DFT results

Q: What does DFT-PBEsol give for wurtzite MgTe (P63mc) (-3% uniaxial strain along [11-20])?
A: The computed E_g^dir is 2.295 eV.
In the lab, unstrained MgTe (β, wurtzite, P63mc) shows a band gap of 3.49 eV (direct).

Q: What does DFT-PBEsol give for ZnCrF6 (R-3) (+2.4% strain applied along the [0001] axis)?
A: The V/N is 12.1 Å3/atom.

Task: estimate the PET-OMat-S (machine-learned potential) result for Cu4SiGeSe6 (Cm).
Answer: bulk modulus K 62 GPa

Q: What does PET-OMAD-S (machine-learned potential) give for ZrAu2 (I4/mmm)?
A: The bulk modulus K is 153 GPa.

Task: estimate the DFT-r2SCAN result for Ge3N4 (P31c).
Answer: frequency of the lowest Γ-point optical mode (negative values denote imaginary frequencies) 117.9 1/cm, ⟨ε_∞⟩ 4.782, polarization-averaged long-wavelength refractive index 2.187 and birefringence (n_e − n_o) -0.010
Measurements on Ge3N4 (Fd-3m) find a refractive index of 2.4 (Brillouin scattering combined with laser ultrasonics).

Q: What does DFT-r2SCAN give for InAl2P2Sb (I-4m2)?
A: The cell parameter a is 4.129 Å, the cell parameter along the c axis is 17.58 Å, the theoretical density is 3.905 g cm⁻³ and the average distance from each atom to its closest neighbor is 2.477 Å.

Q: What does DFT-HSE06 give for Mo3Mn (Cmmm) (remark: doubtful)?
A: The formation energy from the elements is 0.15 eV atom⁻¹.

Q: What does PET-OMAD-S (machine-learned potential) give for Hf4Ti4BiAsSb2 (Amm2)?
A: The V/N is 19.3 Å3/atom.